Simulation summary

Calculations on Mn2CoMg (F-43m) (on the lattice of Mn2CoAl) with HSE06 (remark: doubtful) yield a largest atomic spin magnetic moment of 3.845 μB. With PBEsol, we obtain for InMnVH6 (P312) a density of electronic states g(E) within roughly 0.2 eV on either side of the Fermi level of 0.227 states/eV per atom, a spin polarisation in the vicinity of the Fermi level of 68.88 % and a largest atomic spin magnetic moment of 1.053 μB. With PBEsol, we obtain for rubidium calcium hydride (No. 221) (biaxially strained by +2.4% in the (001) plane) an atomic volume of 18.6 Å3/atom. Experiment gives unstrained RbCaH3 (Pm-3m) a volume of 18.80 Å³/atom (diffraction). Calculations on manganese(II) sulfide (No. 225) with PBEsol (remark: not the ground state) yield a density of electronic states g(E) within roughly 0.2 eV on either side of the Fermi level of 0.611 states/eV per atom, a Fermi-surface average of v_F of 5.753 10⁵ m/s, a spin polarisation in the vicinity of the Fermi level of -20.20 %, a modulus of rigidity (Hill average) of 46.18 GPa, a Young's modulus (Voigt–Reuss–Hill average) of 110.7 GPa and an elastic tensor component C11 of 153.8 GPa. As measured, it has a C11 of 143 GPa (NaCl structure).